Calculations on BiLa2Te in #67 (+0.75% (001) biaxial strain) with PBEsol yield a V/N of 34.3 Å3/atom.

With MACE-MPA-0 (machine-learned potential), we obtain for Ni6Pd in #166 a V/N of 11.7 Å3/atom.

With SevenNet-0 (machine-learned potential), we obtain for Zn2PtO4 in Imma (Imma order with 62% unlike pairs) a V/N of 11.4 Å3/atom.

With MACE-MPA-0+D3(BJ) (machine-learned potential), we obtain for Al2InAs3 in #9 a V/N of 24.4 Å3/atom.

With r2SCAN, we obtain for Cd2Hg3S2Se3 in Cm (-3.6% biaxial strain in the (100) plane) a V/N of 27.0 Å3/atom.

Calculations on Ta2MoO8 in Cmm2 (+1.6% biaxial strain in the (100) plane) with r2SCAN yield a V/N of 14.2 Å3/atom.

Calculations on AlGaAsSb in #26 with r2SCAN yield a V/N of 25.9 Å3/atom.

With HISS, we obtain for HgTe in P63/mmc (remark: doubtful: it relaxed to a cell whose proportions differ from the given one's by over 8%) a V/N of 35.9 Å3/atom. Experimentally, HgTe (F-43m) has a volume of 33.50 Å³/atom (diffraction).